DFT results

Calculations on OsTl₂NiO₆ [Fm3̄m] with PBEsol+U (remark: not the ground state) yield a largest spin moment on one atom of 1.749 μB. With rVV10, we obtain for Rh₂BaF₁₂ [P1̄] a largest spin moment on one atom of 0.988 μB. Calculations on RuSrO₃ [R3̄c] with HSEsol yield a largest spin moment on one atom of 1.268 μB. In the lab, RuSrO3 (perovskite, Pnma) shows an ordered moment of 1.4 μB (for Ru, neutron diffraction). Calculations on CoV₂BaO₈ [P3̄] with HISS (remark: doubtful: the run may have ended in a false, metastable or unconverged electronic or spin state) yield a largest spin moment on one atom of 1.208 μB. With PBEsol, we obtain for a Ge_Al center in AlFeSr₂O₆ [P4/mmm] (substitution level 1/4) a largest spin moment on one atom of 2.454 μB. With PBEsol, we obtain for H2FePO5 [C2/c] (remark: not the ground state) a largest spin moment on one atom of 3.904 μB. Calculations on BaCuCrTeS2 [P21/m] with PBE0 yield a largest spin moment on one atom of 3.195 μB. With r²SCAN+rVV10, we obtain for an As_Sn center (6-fold site) in Sn₃F₈ [P2₁/c] (substitution level 1/12) (remark: doubtful: differences from other cells or methods may come from unequal k-meshes, smearings or other settings) a largest spin moment on one atom of 0.212 μB. With r2SCAN, we obtain for a (101̄0)-oriented surface of hexagonal perovskite VCsCl₃ (12.4 Å thick layer) (remark: not the ground state) a largest spin moment on one atom of 2.610 μB. With LMBJ, we obtain for FeLa₂LiO₆ [R3̄] (remark: not the ground state) a largest spin moment on one atom of 2.416 μB. Calculations on a neutral Zn_Te center (site 1 of 2) in ZnBeTe₂ [Pmc2₁] (supercell size: 32 atoms) with r2SCAN (remark: doubtful: the result may have an error that comes from the set-up or the analysis) yield a largest spin moment on one atom of 0.208 μB. Calculations on a Pb_In center in AlInZnTe₄ [I4̄] (substitution level 1/8) with M05 yield a largest spin moment on one atom of 0.128 μB. Calculations on a neutral V_H center in CoC₆N₆H₃ [P3̄1m] (supercell size: 32 atoms) with HISS (remark: doubtful: differences from other cells or methods may come from unequal k-meshes, smearings or other settings) yield a largest spin moment on one atom of 0.163 μB. Calculations on MnF₂ [Pbcn] with r²SCAN+rVV10 yield a largest spin moment on one atom of 4.378 μB. When MnF2 (P42/mnm) is measured, the ordered moment is 5.12 μB (for Mn, neutron powder diffraction). Calculations on a (112̄0) thin film of VCrRbCl₆ (~9 Å thick, outermost Cl replaced by Br) with PBEsol yield a largest spin moment on one atom of 3.173 μB. With PBEsol, we obtain for a (0001)-oriented surface of ZrFe₆Ge₄ [R3̄m] (6.6 Å thick layer) (remark: not the ground state) a largest spin moment on one atom of 2.130 μB. With r2SCAN, we obtain for Cu₂SrB₂O₆ [I4/mcm] (remark: not the ground state) a largest spin moment on one atom of 0.671 μB. With r2SCAN, we obtain for an atomically thin sheet of PtSnVSe₆ [Cm] (2 monolayers) a largest spin moment on one atom of 1.365 μB. With HSEsol, we obtain for AgTbTe₂ [P4̄2₁m] (remark: not the ground state) a largest spin moment on one atom of 6.023 μB. With r²SCAN+D3(BJ), we obtain for Nb₂Cu₃O₈ [P1̄] (remark: not the ground state) a largest spin moment on one atom of 0.681 μB. In the lab, Nb2Cu3O8 (P-1) shows an ordered moment of 0.69 μB (triclinic, polar helicoidal magnetic phase, powder, for Cu, 1.6 K). With r²SCAN+rVV10, we obtain for an atomically thin sheet of Mn₂TiS₆ a largest spin moment on one atom of 3.082 μB. Calculations on VNbI₆ [P3̄1m] with LDA (remark: doubtful: the moment doesn't fit the electron count, so bands are partly filled on this k-mesh) yield a largest spin moment on one atom of 2.042 μB. Calculations on a neutral P_Al center in AlGa₂BP₄ [P3m1] (supercell size: 32 atoms) with LDA yield a largest spin moment on one atom of 0.000 μB. Calculations on a (112̄0)-oriented surface of CoOsBaO₆ [P312] (5.1 Å thick layer) with PBEsol+U yield a largest spin moment on one atom of 2.802 μB. Calculations on V substituting for Ta (site 1 of 3) in TaSe2 [P-6m2] (1 in 12) with HSE06+D3(BJ) yield a largest spin moment on one atom of 1.952 μB. Calculations on Cs3MnCl5 [I4/mcm] with LMBJ yield a largest spin moment on one atom of 4.399 μB. With PBEsol, we obtain for K₂H₂FeOF₅ [C2/c] a largest spin moment on one atom of 4.013 μB. With HSE06, we obtain for a (100)-oriented surface of GdOCl [P4/nmm] (3.9 Å thick layer) a largest spin moment on one atom of 6.846 μB. Calculations on Rb2IrO2F4 [C2/m] with r2SCAN yield a largest spin moment on one atom of 0.358 μB. With PBEsol, we obtain for a (110)-oriented surface of MnAgBr₃ [C2/m] (11.5 Å thick layer) (remark: doubtful: the result may have an error that comes from the set-up or the analysis) a largest spin moment on one atom of 4.461 μB. Calculations on a neutral V_H center (site 1 of 2) in LiH₃O₂ [C2/m] (supercell size: 48 atoms) with r²SCAN+D3(BJ) (remark: doubtful: two programs disagree under rVV10) yield a largest spin moment on one atom of 0.306 μB. With PBEsol+SOC, we obtain for MoBaF₆ [R3̄m] a largest spin moment on one atom of 1.660 μB and a largest orbital moment on one atom, in size of 0.681 μB.